DFT results

When unstrained Cu1 Mn1 O2 (triclinic, magnetically ordered, P-1) is measured, the ordered moment is 3.05 μB (powder, for Mn, earlier neutron diffraction). SCAN gives triclinic Cu1 Mn1 O2 (P1̄, #2) (+1% isotropic strain within the (001) plane) a maximum local spin moment of 3.676 μB.

r²SCAN50 predicts that hexagonal LaCmBr₃Cl₃ (P6̄, #174) (+3% [112̄0] uniaxial strain) has a maximum local spin moment of 6.655 μB.

r2SCAN gives tetragonal Ba1 H1 O2 V1 (P4/mmm, #123) a maximum local spin moment of 1.713 μB.

SCAN+rVV10 gives CsK2RhO2 (I4/mmm) (+1% biaxial strain in the (001) plane) a maximum local spin moment of 1.382 μB.

LDA predicts that orthorhombic Fe1 Li1 Mg1 O3 (Imm2, #44) has a maximum local spin moment of 3.692 μB.

vdW-DF2 gives VBr2I (Ama2) (spins up-up-down-down) a maximum local spin moment of 1.846 μB and an energy with respect to the calculation started from parallel spins of 25.41 meV per V atom.

revPBE0 predicts that tetragonal Cl1 Ho1 O4 Sb2 (P4/mmm, #123) has a maximum local spin moment of 3.957 μB.

rev-vdW-DF2 predicts that triclinic Cl7 Fe1 W1 (P1, #1) has a maximum local spin moment of 3.413 μB.

HISS gives monoclinic Ca2 O8 V3 (C2/m, #12) (-1.5% isotropic strain within the (001) plane) a maximum local spin moment of 0.852 μB.

LAK predicts that rhombohedral Ag2 Mn1 O6 Se1 (R3, #146) has a maximum local spin moment of 2.890 μB.

PBEsol predicts that tetragonal As2 Mn1 Sr1 (I4/mmm, #139) (external pressure of 1.5 GPa) has a maximum local spin moment of 3.129 μB.

HSE06 gives tetragonal Cl2 O1 Pu2 S1 (P4̄m2, #115) a maximum local spin moment of 4.731 μB.

PBEsol+SOC predicts that tetragonal In1 U1 (P4/mmm, #123) (remark: doubtful) has a maximum local spin moment of 1.417 μB.

r2SCAN gives cubic Co1 Si1 Ta1 (F4̄3m, #216) (with the lattice vectors of WCoSi) a maximum local spin moment of 0.000 μB.

r2SCAN gives orthorhombic Cr1 Mn1 O8 Sb2 (Cmmm, #65) a maximum local spin moment of 3.708 μB.

rSCAN gives layered perovskite Rb₂MnF₄ a maximum local spin moment of 4.610 μB.

PBE+U gives orthorhombic Co3 Eu2 Ge5 (Ibam, #72) a maximum local spin moment of 6.670 μB.

HISS gives K2NiPbO4 (P2/m) (spins alternating (100) planes) a maximum local spin moment of 1.780 μB.

HSE06 predicts that monoclinic As1 O16 P3 Sc2 V2 (Cm, #8) (in the ferromagnetic phase) has a maximum local spin moment of 1.874 μB.

PBE predicts that hexagonal Ga1 Mn3 Zr2 (P6₃/mmc, #194) has a maximum local spin moment of 0.000 μB.

B3LYP gives rokühnite (H₄FeO₂Cl₂) (+1.5% [001] uniaxial strain) a maximum local spin moment of 3.640 μB.

B1WC gives rhombohedral Bi2 Fe1 O6 Sr1 (R3, #146) (+2% [0001] uniaxial strain) a maximum local spin moment of 4.082 μB.

In experiments on Mo1 Ni1 O4 (C2/m), the ordered moment is 1.45 μB (for Ni, 1.5 K, neutron powder diffraction). N12 gives orthorhombic Mo1 Ni1 O4 (Cmcm, #63) (magnetic configuration: parallel) a maximum local spin moment of 1.494 μB.

PBEsol+SOC predicts that Na2AlNiO4 (P2/m) (remark: not the ground state) has a maximum local spin moment of 0.763 μB and a largest absolute orbital contribution to an atom's magnetic moment of 0.043 μB.

optB88-vdW predicts that triclinic C₁₀H₁₀FeN₄O₁₀ (P1̄, #2) (external pressure of 1.5 GPa) has a maximum local spin moment of 3.574 μB.

HSE06+D3(BJ) predicts that tetragonal O (P4₁2₁2, #92) has a maximum local spin moment of 0.831 μB and a relative energy E_rel (reference: C2/m structure) of 1.05 meV per atom.

HSE06 predicts that orthorhombic B1 Mn1 O1 Sb1 (Pmc2₁, #26) has a maximum local spin moment of 4.127 μB.

PBEsol+U predicts that trigonal Hf1 Mn2 O9 Sr3 (P3̄m1, #164) has a maximum local spin moment of 2.906 μB.

HSE06 predicts that KFeO3 (Pm-3m) has a maximum local spin moment of 3.403 μB, a Poisson's ratio (Hill) of 0.212, a polycrystalline longitudinal sound velocity of 7.438 km/s, a transverse wave speed c_T in a polycrystalline solid of 4.495 km/s and an elastic Debye temperature θ_D of 661.1 K.

LDA gives trigonal F6 Na1 Rb1 Ru1 (P312, #149) a maximum local spin moment of 1.438 μB.

HSE06 predicts that tetragonal Ge1 Mn1 O2 (P4/nmm, #129) has a maximum local spin moment of 4.499 μB.

MS1 gives monoclinic CmS₂ (P2₁/m, #11) (+1.6% [001] uniaxial strain) a maximum local spin moment of 6.750 μB.